compound; space group; system; theory; remark; result; observed
LaInOSe2; P4/nmm; (100) surface, 8.2 Å film; HSEsol; -; valence band maximum below the vacuum level 5.24 eV; -
Te2O3F2; P-1; P replacing O (P_{O}) (site 3 of 3), sublattice concentration 1/12; MACE-MPA-0+D3(BJ) (machine-learned potential); -; energy of substitution 4.81 eV; -
cubic ZnO2; -; In replacing Zn (In_{Zn}), sublattice concentration 1/16; HSE; -; "computed width of the largest electronic gap close to E_F 2.740 eV; computed energy gap between occupied and unoccupied states 2.740 eV; total spin moment per cell 1 Bohr magnetons; largest local magnetic moment (spin contribution) 0.475 Bohr magnetons"; ZnO2 (Pa-3): band gap = 4.6 eV (nanostructure, optical absorption)
UNi2In; Fm-3m; La substituting for U, 1 in 8; GGA-PBEsol; -; "mean density of states in a window of roughly ±0.4 eV centred on E_F 1.586 states/eV per atom; spin polarization near E_F 5.10 %; total spin moment per cell 0.947 Bohr magnetons; largest local magnetic moment (spin contribution) 0.738 Bohr magnetons"; -
Mg4PdZn2(0001) surface; R-3m; slab thickness = 21.6 Å; DFT-LDA; -; E_vac − E_F 3.58 eV; -
Tl3SeF(010) surface; P21/m; slab thickness = 8.5 Å; r²SCAN; -; "mean nearest-neighbor separation 2.661 Å; film thickness (nucleus to nucleus) 7.589 Å; shortest interatomic distance 2.428 Å"; -
ZrTi2N3; P-3m1; Mn replacing Ti (Mn_{Ti}) (site 1 of 2), 8.33% Mn-doped; HSE; -; "total spin moment per cell 3.775 Bohr magnetons; largest local magnetic moment (spin contribution) 3.940 Bohr magnetons"; -
Cd3HgS3Se; Cm; -; GGA-PBEsol; without LO-TO splitting; highest optical phonon frequency at Γ 286 cm^-1; -